Calculated properties

| Compound | Symmetry | Case | experiment | Theory | Remark | Volume [Å³ per atom] |
|---|---|---|---|---|---|---|
| Sc3Mn2PtGe3 | Amm2 | no spin | - | r²SCAN | - | 15.9 |
| USi2 | P6/mmm | - | USi2 (I41/amd): volume = 18.14 Å³/atom (diffraction) | PET-OMat-S (machine-learned potential) | doubtful: it relaxed to a cell whose proportions differ from the given one's by over 8% | 16.6 |
| HgScAu | P$\bar{6}$2m | - | - | r²SCAN | - | 20.1 |
| BiNbO$_4$ | Cmc2$_1$ | +0.75% biaxial strain in the (001) plane | unstrained BiNbO4 (P-1): volume = 13.55 Å³/atom (diffraction) | MACE-MPA-0 (machine-learned potential) | - | 14.7 |
| MnFe2Si | P42/mmc | - | MnFe2Si (Fm-3m): volume = 10.92 Å³/atom (diffraction) | PET-OMat-S (machine-learned potential) | - | 10.8 |
| PbCdSn$_2$Se$_4$ | P$\bar{1}$ | - | - | PBEsol | - | 25.8 |
| GdCuAl$_4$Ge$_2$ | R$\bar{3}$m | - | - | r²SCAN | - | 18.9 |
| Y3O2 | R-3m | - | - | OFR2 | - | 17.5 |
| WC-type ZrTe | - | - | volume = 23.68 Å³/atom (diffraction) | PET-OMAD-S (machine-learned potential) | - | 23.4 |
| Co2N | P-31m | - | Co2N (Pnnm): volume = 9.52 Å³/atom (diffraction) | PBEsol | - | 8.7 |
| ZnWO$_4$ | P2/c | - | volume = 11.07 Å³/atom (293 K, diffraction) | r²SCAN | - | 11.0 |
| MgTiN$_2$ | P3m1 | - | - | PBEsol | - | 10.8 |
| NaZnCdInS4 | P1 | - | - | HSE06 | - | 24.5 |
| LaOs2Ga2C | P4/mmm | - | - | r²SCAN+SOC | - | 16.2 |
| MnIrNiAl | Pmmm | - | - | HSE06 | doubtful: it relaxed to a cell whose proportions differ from the given one's by over 8% | 13.3 |
| Cd$_4$S$_2$SeTe | P3m1 | -3% uniaxial strain along [0001] | - | LDA | - | 27.1 |
| BTe$_3$O$_3$F$_{15}$ | P6$_3$/m | -1.5% biaxial strain in the (0001) plane | unstrained BTe3O3F15 (P63/m): volume = 15.40 Å³/atom (diffraction) | rVV10 | - | 14.0 |
| Pd2In3 | P-3m1 | - | - | r²SCAN | - | 20.1 |
| ZrCuAl | Imma | - | - | EAM (force field) | - | 16.4 |
| C$_{15}$Bi$_2$O$_{15}$W$_3$ | P$\bar{1}$ | at 2 GPa | C15Bi2O15W3 (P-1) at ambient pressure: volume = 17.61 Å³/atom (diffraction) | r²SCAN+rVV10 | - | 14.9 |
| Y$_2$AlBN$_4$ | P$\bar{6}$m2 | - | - | PBEsol | - | 14.0 |
| ZrRuSi | P$\bar{6}$2m | - | volume = 15.78 Å³/atom (diffraction) | MS-B86bl | - | 15.9 |
| FePt$_3$Mg$_2$ | P4/mmm | - | - | r²SCAN | - | 15.1 |
| ZnHfO3 | R-3 | - | - | r²SCANh | - | 11.4 |